Calculated properties

MACE-MPA-0+D3(BJ) (machine-learned potential) predicts that Mg1 O6 Sn2 Zn1 (R3, rhombohedral) has a bulk modulus B of 159 GPa.
optB88-vdW predicts that CaF2-type cobalt disilicide has a V/N of 13 Å3/atom. Experimentally, CoSi2 (Fm-3m) has a volume of 12.87 Å³/atom (diffraction).
r2SCAN gives Y2TaNbO8 (P2) (at 4 GPa) a hole conductivity effective mass (directional harmonic mean) of 1.805 mₑ.
LDA gives Al1 N3 Y2 (R3, rhombohedral) a calculated band gap of 2.5 eV.
PBE gives C1 Cu3 Se1 (Amm2, orthorhombic) (-0.8% axial strain in the [010] direction) a maximum distance from Cu to its first-shell neighbors of 2.058 Å and an average transverse strain of 0.345 %.
r²SCAN+D3(BJ) predicts that Cd5 S2 Se1 Te2 (R3m, rhombohedral) has a calculated direct band gap of 0.435 eV.
rev-vdW-DF2 predicts that a two-dimensional structure of BN (boron nitride) (under an in-plane biaxial strain of +2%) has a lowest ω_opt(Γ) (< 0 if imaginary) of 808.4 cm^-1.
PBEsol gives As1 In4 P1 Sb2 (P3m1, trigonal) (-2.25% biaxial strain parallel to (0001)) a ΔE vs. the undeformed cell of 11.49 meV atom⁻¹ and a mean biaxial stress (tension positive) of -2.519 GPa.
optB88-vdW predicts that La2 Mn1 O6 Si1 (P4/mmm, tetragonal) has a DOS within ~0.2 eV of E_F of 0.218 states/eV per atom, a spin polarization around the Fermi energy of -70.06 % and a largest local magnetic moment (spin contribution) of 2.945 Bohr magnetons.
PBE predicts that zinc-blende AlAs (F-43m) has an a of 5.729 Å, a ρ of 3.599 g/cm3, an average nearest-neighbor distance of 2.481 Å, a minimum distance from Al to its nearest neighbors of 2.481 Å and a maximum distance from Al to its first-shell neighbors of 2.481 Å. In the lab, AlAs (F-43m) shows a = 5.662 Å (cubic) and a density of 3.73 g/cm³ (300 K).
r2SCAN predicts that wurtzite GaAs (P63mc) has a calculated band gap of 1.0 eV. In experiments on GaAs (phase not stated), the band gap is 1.4 eV (cesiated surface).
optB86b-vdW gives Mg3 O4 Zn1 (Cmmm, orthorhombic) a calculated direct band gap of 3.430 eV.